DFT (r2SCAN) predicts that TiSi [Cmmm] (-0.8% biaxial strain in the (010) plane) has a cell volume per atom of 14 Å3/atom.
EAM (force field) gives AlWMo [Imm2, No. 44] (under 8 GPa pressure) a cell volume per atom of 16 Å3/atom.
MACE-MPA-0 (machine-learned potential) predicts that GeSiO4 [I-4, No. 82] (under uniaxial strain of -2% in the [100] direction) has a cell volume per atom of 16 Å3/atom.
DFT (r2SCAN) gives Cd6S4SeTe [P3m1] a cell volume per atom of 27 Å3/atom.
PET-OMat-S (machine-learned potential) gives TiTa [P4/mmm, No. 123] a cell volume per atom of 18 Å3/atom.
DFT-PBE predicts that CaGa4O7 [C2/c, No. 15] (biaxially strained by -2% in the (001) plane) has a cell volume per atom of 14 Å3/atom. When unstrained CaGa4O7 (C2/c) is measured, the volume is 13.36 Å³/atom (diffraction).
SevenNet-l3i5 (machine-learned potential) predicts that δ-Al3Pd2 [P-3m1, No. 164] has a cell volume per atom of 16 Å3/atom.
CHGNet 0.3.0 (machine-learned potential) gives Sr3HfNb2O9 [P4/mmm, No. 123] a cell volume per atom of 14 Å3/atom.
rigid-ion Morse (force field) gives Sc2O3 [R-3c, No. 167] a cell volume per atom of 12 Å3/atom. Experiment gives Sc2O3 (Ia-3) a volume of 11.96 Å³/atom (diffraction).
PET-OMat-S (machine-learned potential) gives PtCo3SnS2 [R-3m, No. 166] a cell volume per atom of 15 Å3/atom.
DFT-PBEsol gives Cd2AsI [R3m, No. 160] a cell volume per atom of 33 Å3/atom.
DFT (r2SCAN) gives cubic Li3Bi a cell volume per atom of 19 Å3/atom.
AM05 gives MgZnTe2 [R3m, No. 160] a cell volume per atom of 32 Å3/atom.
DFT (LDA) predicts that HfPtSi2 [Pmc21, No. 26] (biaxially strained by -3.6% in the (010) plane) (remark: doubtful: it relaxed to a cell whose proportions differ from the given one's by over 8%) has a cell volume per atom of 15 Å3/atom.
SevenNet-0 (machine-learned potential) gives Zr5Ge3 [P63/mcm, No. 193] (under uniaxial strain of +1% in the [0001] direction) a cell volume per atom of 20 Å3/atom.
DFT-PBEsol predicts that C15 ZrZn2 [Fd-3m, No. 227] (under uniaxial strain of -3% in the [001] direction) has a cell volume per atom of 16 Å3/atom. In experiments on unstrained ZrZn2 (Fd-3m), the volume is 16.86 Å³/atom (diffraction).